Computed values

PBEsol gives hcp Ru a density of states within about 0.2 eV of the Fermi energy of 0.791 states/eV per atom and an avg. Fermi velocity v_F of 6.590 10⁵ m/s.

HSE06 predicts that Ti2MnRh2AuGa2 (P-4m2, tetragonal) has a density of states within about 0.2 eV of the Fermi energy of 0.272 states/eV per atom, a Voigt–Reuss–Hill shear modulus of 74.61 GPa, a Young's modulus (Voigt–Reuss–Hill average) of 198.9 GPa, an elastic stiffness coefficient c11 of 319.9 GPa, an elastic stiffness coefficient c12 of 108.1 GPa and an elastic stiffness coefficient c13 of 169.7 GPa.

v2-sregTM predicts that MgTi2C (R-3m, rhombohedral) (shear strain of +1.8% between the [11-20] and [0001] directions) has a density of states within about 0.2 eV of the Fermi energy of 0.531 states/eV per atom and an avg. Fermi velocity v_F of 2.763 10⁵ m/s.

LDA gives Ta2MnIn (P4/mmm) (on the lattice of Hf2MnIn) a density of states within about 0.2 eV of the Fermi energy of 1.445 states/eV per atom and an avg. Fermi velocity v_F of 2.201 10⁵ m/s.

r²SCAN-L predicts that Co2NiCu2 (R-3m, rhombohedral) has a density of states within about 0.2 eV of the Fermi energy of 0.839 states/eV per atom, an electron spin polarization in an energy window around E_F of -64.72 % and a highest spin moment of any atom of 1.705 Bohr magnetons.

optB86b-vdW gives Hf5ZrZn2O2 (Amm2, orthorhombic) a density of states within about 0.2 eV of the Fermi energy of 0.646 states/eV per atom.

revTPSS gives MoCo2Ti (I4/mmm, tetragonal) a density of states within about 0.2 eV of the Fermi energy of 1.134 states/eV per atom and an avg. Fermi velocity v_F of 3.282 10⁵ m/s.

r²SCAN-L gives hexagonal FeGe (+3% strain applied along the [0001] axis) a density of states within about 0.2 eV of the Fermi energy of 0.805 states/eV per atom, an electron spin polarization in an energy window around E_F of -0.33 % and a highest spin moment of any atom of 2.032 Bohr magnetons. Experimentally, unstrained FeGe (P6/mmm) has an ordered moment of 1.6 μB (single crystal, for Fe, 4.2 K, single-crystal neutron diffraction).

PBEsol predicts that Fe3Si2 (R-3m, rhombohedral) has a density of states within about 0.2 eV of the Fermi energy of 0.735 states/eV per atom, an electron spin polarization in an energy window around E_F of -52.62 %, a highest spin moment of any atom of 1.574 Bohr magnetons, a MAE (positive for easy axis) of 0.089 meV per atom, a K_u of 1.177 MJ/m³ and an element-resolved orbital moment for the most magnetic element of 0.047 Bohr magnetons.

HSE06 predicts that MnP-type MoAs (biaxial ε_∥ = -2%, (001) plane) has a density of states within about 0.2 eV of the Fermi energy of 0.332 states/eV per atom, a strain-induced change in total energy of 12.01 meV per atom and an average in-plane stress (tensile positive) of -6.314 GPa.

r²SCAN gives Ni2AgCuIn2 (P3m1, trigonal) a density of states within about 0.2 eV of the Fermi energy of 0.444 states/eV per atom.

TM predicts that CaAg2Ge2 (I4/mmm, tetragonal) (biaxial ε_∥ = +3%, (001) plane) (remark: doubtful: the cell isn't fully relaxed) has a density of states within about 0.2 eV of the Fermi energy of 0.300 states/eV per atom, a strain-induced change in total energy of 11.35 meV per atom and an average in-plane stress (tensile positive) of 2.650 GPa.

rev-vdW-DF2 predicts that Hf3S5Te (P3m1, trigonal) ((0001) in-plane biaxial strain of +3.6%, no out-of-plane cell relaxation) has a density of states within about 0.2 eV of the Fermi energy of 0.229 states/eV per atom, a strain-induced change in total energy of 24.00 meV per atom and an average in-plane stress (tensile positive) of 4.491 GPa.

HSE06 gives Ni2Te3 (R-3, rhombohedral) a density of states within about 0.2 eV of the Fermi energy of 0.434 states/eV per atom.

r²SCAN+rVV10 gives NiCu6 (C2/m, monoclinic) (-0.75% strain applied along the [010] axis) a density of states within about 0.2 eV of the Fermi energy of 0.409 states/eV per atom, a strain-induced change in total energy of 0.301 meV per atom and a longitudinal stress in uniaxial tension (+) or compression (−) of -1.281 GPa.

vdW-DF-cx gives Rh3IrAl4 (P4/mmm, tetragonal) a density of states within about 0.2 eV of the Fermi energy of 0.306 states/eV per atom.

r²SCAN gives K2CuTlF6 (Fm-3m) a density of states within about 0.2 eV of the Fermi energy of 0.319 states/eV per atom, an electron spin polarization in an energy window around E_F of -68.70 % and a highest spin moment of any atom of 0.485 Bohr magnetons.

SG4 gives Pt5PbP (P4/mmm) (-2.4% biaxial strain in the (110) plane) a density of states within about 0.2 eV of the Fermi energy of 0.438 states/eV per atom, a strain-induced change in total energy of 23.79 meV per atom and an average in-plane stress (tensile positive) of -9.467 GPa.

PBEsol+SOC predicts that CrNi2Ga (P4/mmm, tetragonal) has a density of states within about 0.2 eV of the Fermi energy of 0.733 states/eV per atom, a highest spin moment of any atom of 2.623 Bohr magnetons and a maximum on-site orbital magnetic moment (absolute value) of 0.026 Bohr magnetons.

WC predicts that Ag4Au5Zn (P2/m, monoclinic) (+1% strain applied along the [100] axis) has a density of states within about 0.2 eV of the Fermi energy of 0.270 states/eV per atom.

HISS predicts that MnAl6Si2 (P-62m, hexagonal) has a density of states within about 0.2 eV of the Fermi energy of 0.196 states/eV per atom, a Voigt–Reuss–Hill shear modulus of 69.57 GPa, a Young's modulus (Voigt–Reuss–Hill average) of 173.0 GPa, an elastic stiffness coefficient c11 of 224.5 GPa, an elastic stiffness coefficient c12 of 74.75 GPa and an elastic stiffness coefficient c13 of 72.66 GPa.

PBEsol gives Y4SiGeSe2 (Cmmm, orthorhombic) (fixed Y4SiGeTe2 cell) a density of states within about 0.2 eV of the Fermi energy of 0.214 states/eV per atom.

MS2 predicts that Hf2TaNiSi4 (Pmm2) has a density of states within about 0.2 eV of the Fermi energy of 0.505 states/eV per atom.

PBEsol gives Mn2SnGe (I4mm) (+2% biaxial strain in the (001) plane) a density of states within about 0.2 eV of the Fermi energy of 0.717 states/eV per atom, an avg. Fermi velocity v_F of 1.368 10⁵ m/s, a strain-induced change in total energy of 9.896 meV per atom and an average in-plane stress (tensile positive) of 5.105 GPa.

HISS+SOC predicts that TaAl8 (I4/mmm, tetragonal) has a density of states within about 0.2 eV of the Fermi energy of 0.469 states/eV per atom.

MS2 predicts that BaLaAl2O6 (P4/mmm, tetragonal) has a density of states within about 0.2 eV of the Fermi energy of 0.720 states/eV per atom.

HSE06 gives BaPd3Ni2 (P6/mmm, hexagonal) a density of states within about 0.2 eV of the Fermi energy of 0.603 states/eV per atom.

SCAN predicts that TaTi (P4/nmm, tetragonal) (biaxial ε_∥ = -3%, (100) plane) has a density of states within about 0.2 eV of the Fermi energy of 1.707 states/eV per atom, an avg. Fermi velocity v_F of 3.448 10⁵ m/s, a strain-induced change in total energy of 17.20 meV per atom and an average in-plane stress (tensile positive) of -4.609 GPa.

LDA gives Mo4IrCoSi2 (P-4m2, tetragonal) a density of states within about 0.2 eV of the Fermi energy of 0.813 states/eV per atom, an electron spin polarization in an energy window around E_F of 14.67 %, a highest spin moment of any atom of 0.475 Bohr magnetons, a MAE (positive for easy axis) of 0.039 meV per atom, a K_u of 0.466 MJ/m³ and an element-resolved orbital moment for the most magnetic element of 0.010 Bohr magnetons.

MS-B86bl gives PuSe2 (P4/nmm, tetragonal) a density of states within about 0.2 eV of the Fermi energy of 2.054 states/eV per atom, an electron spin polarization in an energy window around E_F of 93.23 % and a highest spin moment of any atom of 5.086 Bohr magnetons.

HSE06 gives Hf3ZrC3N (Amm2, orthorhombic) a density of states within about 0.2 eV of the Fermi energy of 0.127 states/eV per atom.

vdW-DF-cx gives Ti4SnSiC2 (P-6m2) (-0.5% uniaxial strain along [11-20]) a density of states within about 0.2 eV of the Fermi energy of 0.407 states/eV per atom.